DFT results

- IrAgCu3 in No. 8: DFT-r2SCAN formation energy 0.11 eV/atom
- KCdP in P4/nmm: DFT-PBEsol (remark: doubtful) static dielectric constant 17.3
- SrThI6 in No. 148: DFT-PBEsol lowest optical phonon at the zone centre (negative if imaginary) 26.50 cm⁻¹, mean electronic relative permittivity 4.290, long-wavelength refractive index (mean over directions) 2.071, birefringence (extraordinary less ordinary index) 0.012
- CdB2PbO6 in No. 148, -1.2% (10-10) biaxial strain: DFT-HSE06 calculated smallest direct gap 3.441 eV
- Co2FeSi in No. 225: DFT-HSE06 volume 11.1 Å³/atom
- Ta2InC in R3m: PET-OMat-S (machine-learned potential) (remark: without LO-TO splitting) highest zone-center phonon 661 cm-1
- HfZrSn2S8 in Cm: DFT (LDA) (remark: doubtful) electron effective mass 0.57 m_e
- ZrTiAg in No. 123: DFT-PBEsol elastic constant C33 143.3 GPa, elastic constant C44 71.55 GPa, Drude plasma energy (mean over directions) 3.279 eV, Drude plasma energy (in the basal plane) 3.082 eV, Drude plasma energy (along c) 3.641 eV, resistivity times mean free path, ρλ (mean over directions) 16.92 10⁻¹⁶ Ω m²
- Cu3Ni in No. 194: MS-B86bl density of states within about 0.2 eV of the Fermi level 0.486 states/eV per atom
- ordered ZrTa0.5Nb0.5Ge in No. 71, +3% (001) biaxial strain: HISS density of states within about 0.2 eV of the Fermi level 0.349 states/eV per atom, energy relative to the unstrained cell 33.62 meV/atom, mean in-plane stress, positive in tension 9.197 GPa
- Sc2GeSe4 in Fd-3m: DFT-HSE06 calculated smallest direct gap 1.361 eV
- rhombohedral BaTiO3 in R3m, -0.8% uniaxial strain along [1-100]: DFT-r2SCAN volume 13.0 Å³/atom [lab value: unstrained BaTiO3 (R3m): volume = 12.83 Å³/atom (diffraction)]
- NaNO2 in No. 44: mBJ calculated smallest direct gap 4.699 eV [lab value: optical gap = 3.14 eV (293 K)]
- Ca2AlGaTa2O10 in C2: DFT-r2SCAN (remark: doubtful: the cell and its end members may not have kept one structure) energy of mixing from CaAlTaO5 and CaGaTaO5 in the C2/c structure 0.528 meV/atom
- L12 Pt3Ag: DFT-r2SCAN lattice constant a 3.967 Å, density 18.43 g/cm³, mean distance to the nearest neighbour 2.805 Å [lab value: a = 3.89 Å (L1_2)]
- ordered AlAs0.25P0.75 in No. 156: DFT (LDA) volume 20.6 Å³/atom
- Zr4InC2S in No. 187: DFT-PBEsol (remark: without LO-TO splitting) highest zone-center phonon 582 cm-1
- MnMg3Se4 in No. 111: r²SCAN+rVV10 (remark: doubtful: it includes the strain energy of another functional's geometry) formation energy -1.31 eV/atom
- Bi2O2S in No. 58, +1% uniaxial strain parallel to [001]: DFT-PBEsol calculated smallest direct gap 1.055 eV
- WRu2Zn in No. 225, 5 GPa: DFT-HSE06 density of states within about 0.2 eV of the Fermi level 0.067 states/eV per atom
- InAl2GaPSb3 in Cm: DFT-HSE06 calculated band gap 0.82 eV
- Ti3MoRu2 in P4/mmm: DFT-r2SCAN volume 14.8 Å³/atom
- TlTeH in No. 2: r²SCAN+rVV10 volume 29.6 Å³/atom
- Sc3YAl8 in No. 156: DFT-PBEsol volume 18.3 Å³/atom